According to r2SCAN+SOC, CaLa₂SbN [P4/mmm, tetragonal] has a formation energy of -1.2 eV/atom.

At the HSE06 hybrid DFT level, HfNbC₂ [Pmmn, orthorhombic] shows a computed band gap of 0.0 eV.

At the DFT-LDA level, CaIn₂SnO₆ [R3, rhombohedral] shows a mean atomic volume of 13 Å^3/atom.

At the r2SCAN meta-GGA level, Nb₂Ru [I4/mmm, tetragonal] shows an elastic constant C13 of 154.7 GPa, an elastic constant C33 of 349.8 GPa, an elastic constant C44 of 73.96 GPa, a Poisson's ratio (Hill) of 0.368, an isotropic aggregate VP of 5.732 km/s and an aggregate shear-wave velocity VS of 2.615 km/s.

At the PET-OMat-S (machine-learned potential) level, Ti₃Mn₃IrRh₂Sn₃ [Imm2, orthorhombic] shows an aggregate shear-wave velocity VS of 3.093 km/s and a Debye characteristic temperature from elastic data of 415.8 K.

At the r2SCAN meta-GGA level, Sn₇Se₅Te₂ [R3̄m, rhombohedral] (remark: without LO-TO splitting) shows a highest optical phonon frequency at Γ of 152 cm^-1.

According to vdW-DF3-opt2, CoGe2 [Cmce] has a DOS within ~0.4 eV of EF of 0.464 states/eV per atom.

At the optB86b-vdW level, SrMgTiPt₂ [I4̄m2, tetragonal] shows a mean atomic volume of 21 Å^3/atom.

According to r2SCAN meta-GGA, WPt₂Cu [P4/mmm, tetragonal] (biaxial ε∥ = +0.75%, (100) plane) has a mean atomic volume of 15 Å^3/atom.

According to LDA+U, NiRe₂O₈ (nickel perrhenate) [P3̄m1, trigonal] (biaxial ε∥ = +2%, (0001) plane) has a mean atomic volume of 15 Å^3/atom.

According to GGA-PBEsol, NaSrSb [F4̄3m, cubic] has a static εr of 10.

According to r2SCAN+D3(BJ), Sr2HfO4 [Pbam] (remark: doubtful: it includes the strain energy of another functional's geometry) has a formation energy of -3.5 eV/atom.

At the PET-OMat-S (machine-learned potential) level, NiCd₂Zn₃O₆ [R3, rhombohedral] shows a B0 of 108 GPa.

At the HSE06 hybrid DFT level, Ru₃Ni₂ [Cmmm, orthorhombic] (remark: without LO-TO splitting) shows a highest optical phonon frequency at Γ of 301 cm^-1.

According to r2SCAN meta-GGA, anti-K2NiF4-type K₄OBr₂ has a mean atomic volume of 31 Å^3/atom. Measurements on it find a volume of 31.25 Å³/atom (diffraction).

According to GFN1-xTB (tight binding), wurtzite gallium phosphide [P6₃mc, hexagonal] (biaxial ε∥ = +3.6%, (101̄0) plane) has a mean atomic volume of 24 Å^3/atom. Experimentally, unstrained GaP (F-43m) has a volume of 20.24 Å³/atom (diffraction).

At the evGW0@PBEsol level, Al2S2Te [I41md] shows a computed band gap of 4.1 eV.

At the r2SCAN meta-GGA level, ZnGa2SeSTe2 [P1] (-2% biaxial strain in the (100) plane) shows a lattice parameter a of 5.765 angstrom, a cell parameter along the b axis of 5.680 angstrom, a lattice parameter c of 6.726 angstrom, a mass per unit volume of 5.209 g/cm³, an average nearest-neighbor distance ⟨dNN⟩ of 2.413 angstrom and a shortest S–X distance (X in the first shell) of 2.299 angstrom.

At the GGA-PBEsol level, ordered In₀.₂Ga₀.₆Al₀.₂P [Cm, monoclinic] shows a theoretical Vickers hardness (Hv, empirical model) of 6.975 GPa, an isotropic aggregate VP of 5.991 km/s, an aggregate shear-wave velocity VS of 3.411 km/s and a Debye characteristic temperature from elastic data of 408.1 K.

At the DFT-LDA level, LaAs₂O₄I [P4/mmm, tetragonal] shows a formation energy of -2.0 eV/atom.

According to GGA-PBEsol, Ag₂IrCuAl₂ [F222, orthorhombic] has a computed band gap of 0.0 eV.

At the GGA-PBEsol level, ordered Sn₀.₂₅Si₀.₇₅ [Cm, monoclinic] shows a computed band gap of 0.2 eV.

At the GGA-PBEsol level, Pd₈Ag [I4/mmm, tetragonal] shows a Debye characteristic temperature from elastic data of 297.9 K.

At the GGA-PBEsol level, Y4CuAg3Sn2 [Cm] shows a formation energy of -0.5 eV/atom.